DFT results

| Crystal | Symmetry | Case | Functional | Result | measured |
|---|---|---|---|---|---|
| orthorhombic Sr4Fe4O11 | Cmmm | - | GGA-PBEsol | DOS near EF (about ±0.4 eV) 0.386 states/eV per atom; near-EF spin polarization -31.74 %; largest local spin magnetic moment μ_spin 2.789 μB | ordered moment 3.55 μB (for Fe, the largest, as the other Fe site stays paramagnetic) |
| orthorhombic CsPbI2Br | Pmmm | initialized in the P21/m phase | GGA-PBEsol | E − E(Pmmm) -0.08 meV/atom | - |
| tetragonal AgAlTe2 | I-42d | biaxially strained by -0.8% in the (001) plane | GGA-PBE | unit-cell parameter a 6.357 Å; cell length c 12.37 Å; density 5.182 g cm⁻³; average nearest-neighbour interatomic distance 2.694 Å; shortest Te nearest-neighbour distance 2.658 Å; largest Te–ligand distance in the first coordination shell 2.802 Å | unstrained AgAlTe2 (chalcopyrite, I-42d): a = 6.309, c = 11.85 Å (298 K) |
| monoclinic TiSiO4 | P2 | - | r²SCAN | unit-cell parameter a 5.244 Å; lattice constant b 9.455 Å; cell length c 5.914 Å; density 2.378 g cm⁻³; average nearest-neighbour interatomic distance 1.683 Å; conventional unit-cell parameter β 91.08 ° | - |